Calculated properties

Pt4Ge4Te3S [R3] | PET-MAD-S 1.6 (machine-learned potential) | v_t (polycrystal) 2.547 km s⁻¹ | Θ_D (elastic) 310.8 K
CsO [Cmce], +1.5% uniaxial strain along [010] | DD-r2SCANH+SOC | calculated E_g (direct) 4.809 eV
ordered Zr₁.₅Ti₁.₅Te₂ [#38], -1% uniaxial strain along [100] | rVV10 | volume per atom 24.4 Å³ per atom
YIn₂GaN₄ [#111] | PET-OMat-S (machine-learned potential) | G_VRH 48.20 GPa | Hill Young's modulus E_H 127.7 GPa | elastic stiffness c11 168.2 GPa | elastic stiffness c12 102.1 GPa | elastic stiffness c13 99.09 GPa | elastic stiffness c33 158.2 GPa
Rh₂PdAuNi₄Ge₄ [#107] | MACE-MPA-0 (machine-learned potential) | G_VRH 33.69 GPa | Hill Young's modulus E_H 94.54 GPa | highest Γ-point phonon frequency of the simulation cell 288.4 1/cm | ΔH_mix relative to RhPdNi₂Ge₂ (P4mm) and RhAuNi₂Ge₂ (P4mm) -1.310 meV/atom | isotropic Poisson ratio (VRH) 0.403 | longitudinal sound velocity v_l (polycrystalline) 4.479 km s⁻¹
Ga₃Al₅As₄Bi₄ [#160] | DFT (PBEsol) | elastic stiffness c44 24.52 GPa | isotropic Poisson ratio (VRH) 0.269 | longitudinal sound velocity v_l (polycrystalline) 4.021 km s⁻¹ | v_t (polycrystal) 2.260 km s⁻¹ | Θ_D (elastic) 249.1 K
MgHfIr2 [Fm-3m] | r2SCAN meta-GGA | density of states within about 0.2 eV of the Fermi energy 0.067 states/eV per atom
MgGeP₂O₈ [#12], +2% uniaxial strain along [001], other dimensions held | B3PW91 | calculated energy gap 5.73 eV
Ruddlesden-Popper K₃Zn₂F₇, +2.4% biaxial strain in the (100) plane | r2SCAN meta-GGA | volume per atom 14.9 Å³ per atom [lab value: unstrained K3Zn2F7 (I4/mmm): volume 14.54 Å³/atom (diffraction)]
elemental tin [#69] | r2SCAN meta-GGA | calculated energy gap 0.00 eV [lab value: Sn (α (gray tin), Fd-3m): band gap 0.0 eV (zero-gap)]
ordered Sn₀.₆Si₀.₄ [#44], +1% uniaxial strain along [010], other dimensions held | DFT-LDA | density of states within about 0.2 eV of the Fermi energy 0.074 states/eV per atom
Na₂Li₂BaP₂ [#166] | DFT (PBEsol) | K_0 36 GPa